## CsKHfF6 (space group P312)
rev-vdW-DF2 results
remark: doubtful
hole mass (harmonic mean over directions): 3.777 m_e

## YCuTe2 (space group P-3m1)
HSE results
remark: without LO-TO splitting
highest zone-center phonon: 193 cm-1

## Ca3Fe2PbO9 (space group P-3m1), on the lattice of Ba3Fe2PbO9
GGA-PBEsol results
magnetic moment: 0.40 μB/atom

## Nb4WC2N3 (space group P-6m2)
MACE-MPA-0 (machine-learned potential) results
elastic constant C44: 113.3 GPa
Poisson's ratio (Hill average): 0.324
longitudinal speed of sound in a polycrystal: 7.976 km/s
transverse speed of sound in a polycrystal: 4.072 km/s
elastic Debye temperature: 611.9 K

## HgZnS2 (space group Cm)
DD-RSH-CAM results
theoretical band gap: 1.93 eV

## CaLa2Te3 (space group P-3m1)
HSE03 results
remark: without LO-TO splitting
highest zone-center phonon: 166 cm-1

## RuPd2NiGe2 (space group P-4m2)
r2SCAN+rVV10 results
density of states within about 0.2 eV of the Fermi level: 0.732 states/eV per atom

## Zr2Fe2Al (space group Immm), under uniaxial strain of -3% in the [100] direction
HSE12 results
lowest optical phonon at the zone centre (negative if imaginary): 126.6 cm⁻¹

## AgZn2InSe4 (space group I-42m), (001)-plane biaxial strain: -4.5%
SCAN0 results
volume: 24.0 Å³/atom

## alpha-vanadium pentoxide
r2SCAN+rVV10 results
theoretical band gap: 2.11 eV
experimental value: band gap = 2.34 eV

## IrPtAl2 (space group P4/mmm)
optPBE-vdW results
lowest optical phonon at the zone centre (negative if imaginary): 37.36 cm⁻¹

## Sc3RuAg2 (space group P4/mmm), -1% uniaxial strain along [001]
r²SCAN results
volume: 18.6 Å³/atom

## NiPTe (space group P3m1)
r2SCAN+rVV10 results
formation energy: -0.11 eV/atom

## NaAgAl2S4 (space group I-4)
vdW-DF3-opt2 results
formation energy: -1.10 eV/atom

## HfZr5C (space group Cm)
r²SCAN results
formation energy: -0.27 eV/atom

## AlB2P3 (space group P3m1)
HSEsol results
theoretical band gap: 0.74 eV

## In3Al2As3P2 (space group Cm)
HSE results
formation energy: -0.46 eV/atom

## tantalum monoxide (space group Fm-3m)
SevenNet-0 (machine-learned potential) results
volume: 11.4 Å³/atom
experimental value: volume = 10.50 Å³/atom (diffraction)

## K2AgOBr (space group P4/mmm)
r²SCAN results
volume: 24.6 Å³/atom

## Ta2MoCo (space group P4/mmm)
BEEF-vdW results
theoretical band gap: 0.00 eV

## Ba2AgSb (space group R3m)
GGA-PBEsol results
lowest optical phonon at the zone centre (negative if imaginary): 49.85 cm⁻¹

## LaRuRhP2 (space group I-4m2)
HSE results
theoretical band gap: 0.00 eV

## Cs2Sn2BrCl5 (space group Cm)
LDA results
hole mass (harmonic mean over directions): 0.818 m_e

## HfZr3Pt8 (space group Immm)
rVV10 results
remark: doubtful: it includes the strain energy of another functional's geometry
formation energy: -0.99 eV/atom